* Al16O23 (space group P1): r2SCAN self-trapping energy of the hole polaron 1.33 eV, STH level depth 2.62 eV
* ordered Nd₂Te₀.₅Se₂.₅ (space group I4̄): r²SCAN+rVV10, for its lowest face (remark: 4f levels left out) specific surface energy 0.70 J/m2, ionisation potential (IP) of the facet 4.82 eV
* Ba3BiBO3 (space group P63/mmc), interstitial H: r²SCAN, against HSE06's band edges donor level below the CBM 1.40 eV, acceptor ionisation energy (E_A − E_V) 0.92 eV, trap depth of the deepest defect level, relative to the nearest band edge 0.92 eV, ΔE_form(H_i, q = +1) at the VBM 0.59 eV
* tetragonal CsAuI3 perovskite (space group I4/mmm), (112) surface: r²SCAN+rVV10 ionization energy 6.05 eV
* CdZnSn₂N₄ (space group I4̄): r²SCAN+rVV10 formation energy -0.03 eV per atom
* NaW2O4F5 (space group P1): r²SCAN+rVV10 K_0 23 GPa
* In (space group Cmcm): r²SCAN+rVV10 net spin moment 0.00 μB/atom
* Ti₉In₄C₆ (space group R3̄m): r2SCAN density 6.04 g/cm3, E_hull (compound itself excluded from the hull) 18 meV atom⁻¹, cohesive energy per atom 5.95 eV per atom, density of states at the Fermi level 0.32 per eV per atom
* CdAl₂F₈ (space group P4₂/n): HSE06 calculated bandgap 7.56 eV
* MnPd₁₂Au₈In₃ (space group P3m1), (0001) facet, slab: large: r2SCAN O adsorption energy (r2SCAN) 2.71 eV, r2SCAN E_ad(OOH) 4.53 eV, r2SCAN adsorption energy of O relative to that of OOH -1.83 eV
* wurtzite AlP (space group P6₃mc): r2SCAN calculated bandgap 2.30 eV; vs measured: AlP (F-43m): band gap = 2.5 eV
* CdInF₃ (space group Pnma): HSE06 calculated bandgap 3.23 eV
* LiAlTa₂Nb₂O₁₂ (space group Cmm2): HSE06 calculated bandgap 3.79 eV
* Ca5In2Te6 (space group R-3m): r2SCAN shear elastic modulus 19 GPa, elastic modulus 46 GPa
* NaCdZn2AlSe5 (space group P212121): r2SCAN formation energy -0.94 eV per atom
* YWN₃ (space group Pna2₁): HSEsol calculated bandgap 2.06 eV
* RbAg₇Al₇MoF₃₂ (space group P1): r2SCAN K_0 48 GPa
* NaAg₃Bi₃AuCr₁₆O₅₆ (space group I4): HSE06 calculated bandgap 2.44 eV
* Y₃O₄ (space group R3̄m): r2SCAN calculated bandgap 0.00 eV
* TiWO₄ (space group P2/m): r²SCAN+U O vacancy formation energy E_vac at the surface 4.42 eV
* SnTaN₂ (space group P6₃/mmc): r2SCAN density 9.88 g/cm3, E_hull (compound itself excluded from the hull) 334 meV atom⁻¹, cohesive energy per atom 5.71 eV per atom, density of states at the Fermi level 0.25 per eV per atom
* ScV2O4 (space group R3m): r2SCAN formation energy -2.94 eV per atom
* CuSi₂O₅ (space group P1̄): r²SCAN+U+rVV10 K_0 34 GPa
* BeGaAsTe (space group I2₁2₁2₁), (012) facet: r2SCAN surface formation energy 0.60 J/m2